formula & symmetry & case & measured & method & average volume per atom [Å³ per atom] \\
\hline
TiTaGe$_2$ & Pmm2, orthorhombic & - & - & DFT-PBE & 16.7 \\
KCl (muriate of potash) & Fm$\bar{3}$m, cubic & at 3 GPa & KCl (Fm-3m) at ambient pressure: volume = 31.15 Å³/atom (diffraction) & rev-vdW-DF2 & 27.3 \\